* Cd3ZnTe4 in P3m1: Stillinger-Weber (force field) (remark: without LO-TO splitting) highest-frequency Γ mode without LO–TO splitting 261 cm⁻¹
* Cs2MoNaF6 in Fm-3m, +2.4% (111) biaxial strain, out-of-plane dimension fixed: DFT-PBE net spin moment 0.30 μ_B/atom
* HgSrN in P42/mmc: DFT-PBEsol atomic volume 21.3 Å³/atom
* Au in Fm-3m: DFT (r2SCAN) atomic volume 17.6 Å³/atom; vs measured: volume = 16.96 Å³/atom (diffraction)
* Cu2NiSn in Cmcm, under biaxial strain of +1% in the (001) plane: DFT-PBEsol electronic density of states near the Fermi level (within about 0.2 eV) 0.470 states/eV per atom
* InGaNAs in Pm: DFT-PBE calculated band gap 0.00 eV
* Cu2TiSnO6 in R3: DFT-PBEsol atomic volume 10.7 Å³/atom
* MgZn2Te3 in Imm2: DFT-PBEsol (remark: without LO-TO splitting) highest-frequency Γ mode without LO–TO splitting 261 cm⁻¹
* CuAu-ordered copper indium diselenide: PET-OMAD-S (machine-learned potential) energy per atom referenced to the I-42d structure 1.11 meV per atom
* Y5Ni2Bi in I4/mcm, under biaxial strain of +2.4% in the (001) plane: DFT-PBEsol atomic volume 24.5 Å³/atom
* zirconium mononitride in Fm-3m, lattice fixed to that of TiN: MACE-MPA-0 (machine-learned potential) (remark: without LO-TO splitting) highest-frequency Γ mode without LO–TO splitting 621 cm⁻¹
* SnGeSi2O8 in Cmm2, under biaxial strain of -3% in the (001) plane: DFT-PBEsol atomic volume 8.9 Å³/atom
* GeSb2Se4, sheet, -0.8% biaxial strain in its plane: HSE06@PBE (remark: doubtful) EA 4.43 eV
* chromium mononitride in P63mc, lattice fixed to that of MoN: DFT-PBEsol (remark: doubtful) mean nearest-neighbour (NN) spacing 1.964 Å, mean distance between the chromium site and the 6 closest atoms 2.166 Å
* Ba2LaTaO6 in R-3, -0.75% [0001] uniaxial strain: HSE06@PBE calculated min. direct gap 5.510 eV
* Pt4GeSi in P-6m2, lattice fixed to that of Ni4GeSi: DFT-PBE electronic density of states near the Fermi level (within about 0.2 eV) 0.384 states/eV per atom
* ZrGe2SiO8 in C2: MACE-MPA-0 (machine-learned potential) E_f -2.41 eV per atom
* TaNbAsP in Imm2, -3% biaxial strain in the (001) plane, other dimensions held: DFT-PBE calculated band gap 0.00 eV
* Mn2CoNi in P2/m, +2.4% (001) biaxial strain, out-of-plane dimension fixed: DFT-PBEsol electronic density of states near the Fermi level (within about 0.2 eV) 1.778 states/eV per atom, mean Fermi velocity ⟨vF⟩ 2.383 10⁵ m/s, strain energy 24.72 meV per atom, average in-plane stress (tensile positive) 15.14 GPa
* AgCuO in Cmme: PBE+D3 (remark: without LO-TO splitting) highest-frequency Γ mode without LO–TO splitting 647 cm⁻¹
* Sr2ZrTiO6 in I4/m: DFT-PBEsol calculated band gap 2.67 eV
* BaCa2Co6O12 in P-6: DFT (r2SCAN) calculated band gap on the k-point mesh, which may exceed the true gap (0 if below 0.1 eV) 0.69 eV
* RhCo7 in Fmmm: DFT-PBEsol electronic density of states near the Fermi level (within about 0.2 eV) 1.209 states/eV per atom, spin polarization near EF -59.82 %, maximum spin magnetic moment on a single atom 1.754 μB
* CaB6 in Pm-3m, +0.8% biaxial strain in the (110) plane: PBE+D4 (remark: doubtful: it includes the strain energy of another functional's geometry) strain energy 2.871 meV per atom